Computed values

Task: estimate the DFT-r2SCAN result for TiW2CN2 in Cm, #8.
Answer: average distance from the Ti site to its 6 nearest neighbors 2.183 Å

Q: What does DD-RSH-CAM give for CdZn2SeTe2 in Imm2, #44?
A: The theoretical bandgap is 2.21 eV.

Q: What does PET-MAD-S 1.6 (machine-learned potential) give for BaMgPt2In in I-4m2 (remark: without LO-TO splitting)?
A: The top zone-centre optical mode is 235 1/cm.

Task: estimate the DFT (LDA) result for Ruddlesden-Popper Sr2TiO4 in I4/mmm, #139.
Answer: relative permittivity εr (electronic contribution, averaged over directions) 5.072, isotropically averaged refractive index n(λ → ∞) 2.252 and Δn (ne − no) -0.076
In the lab, it shows an electronic permittivity of 4.5 (powder, infrared reflectivity fit).

Task: estimate the DFT-HSE06 result for CaSe2 in C2/c, #15.
Answer: formation energy per atom -1.37 eV/atom

Task: estimate the HSE06+BSE result for KBiS2 in P-3m1.
Answer: median photon energy of the optical transitions 3.646 eV

Q: What does DFT-HSE06 give for gamma′-Ni3Al in Pm-3m (+3.6% biaxial strain in the (110) plane, other dimensions held)?
A: The lowest zone-center optical phonon frequency (negative if imaginary) is 185.4 1/cm.

Q: What does OFR2 give for Ti2W3 in R-3m, #166?
A: The cell volume per atom is 15.8 A^3/atom.

Q: What does PET-MAD-S 1.6 (machine-learned potential) give for Ta2Ru in P-3m1 (remark: without LO-TO splitting)?
A: The top zone-centre optical mode is 185 1/cm.

Task: estimate the DFT-PBEsol result for YCo4Ga in F-43m, #216 (uniaxial strain ∥ [001]: -3%, transverse dimensions constant) (remark: without LO-TO splitting).
Answer: top zone-centre optical mode 345 1/cm

Task: estimate the MACE-MPA-0 (machine-learned potential) result for Ga2S3 in Imm2.
Answer: cell volume per atom 23.0 A^3/atom
In experiments on Ga2S3 (Cc), the volume is 21.34 Å³/atom (294 K, diffraction).

Q: What does DFT-r2SCAN give for Cu2InGaO4 in Pnnm?
A: The lowest zone-center optical phonon frequency (negative if imaginary) is 43.73 1/cm, the average κL at room temperature is 14.69 W/(m K) and the mean phonon thermal conductivity κph at room temperature, excluding phonon-isotope scattering is 14.94 W/(m K).

Task: estimate the SevenNet-0+D3(BJ) (machine-learned potential) result for Li2TiO3 in Cmmm, #65 (at the lattice parameters of Li2ZrO3) (remark: without LO-TO splitting).
Answer: top zone-centre optical mode 576 1/cm

Q: What does DD-PBE0 give for SrPdO3 in P63mc, #186?
A: The theoretical lowest direct band-gap energy E_dir is 3.883 eV.

Q: What does HSEsol give for MgNb2Ni3 in P4/mmm (remark: without LO-TO splitting)?
A: The top zone-centre optical mode is 294 1/cm.

Task: estimate the DFT-PBEsol result for Mo7Cu in P4/mmm, #123.
Answer: formation energy per atom 0.16 eV/atom